With PBEsol+SOC, we obtain for DyPtPb (space group F-43m) (on the lattice of DyAuPb) a total magnetic moment per atom of 1.6 μB per atom.
Calculations on orthorhombic Ir₂Rh₄Al₃Ga₃ (space group Pmmm, No. 47) with DFT-LDA yield an electronic density of states near the Fermi level (within about 0.4 eV) of 0.384 states/eV per atom.
With RS-DDH, we obtain for triclinic NaIBr₆ (space group P1̄, No. 2) a computed min. direct gap of 2.808 eV.
Calculations on monoclinic Ba₂InGaO₅ (space group Cm, No. 8) (+1% biaxial strain in the (001) plane, other dimensions held) with HSE yield a computed energy band gap of 3.4 eV.
With HSE, we obtain for monoclinic InGaAl₂BSb₅ (space group Cm, No. 8) a computed min. direct gap of 0.649 eV and a hole conductivity effective mass (directional harmonic mean) of 0.142 m0.
Calculations on tetragonal MgHg₂WN₄ (space group I4̄2m, No. 121) with mBJ yield a computed energy band gap of 0.8 eV.
When unstrained UAu2 (P-3m1) is measured, the volume is 20.30 Å³/atom (diffraction). Calculations on orthorhombic UAu₂ (space group Cmmm, No. 65) (+1% biaxial strain in the (001) plane) with r²SCAN yield an average volume per atom of 21 Å3/atom.
With PET-MAD-S 1.6 (machine-learned potential), we obtain for hexagonal SrPtO₃ (space group P6₃/mmc, No. 194) (remark: without LO-TO splitting) a highest optical phonon frequency at Γ of 642 cm^-1.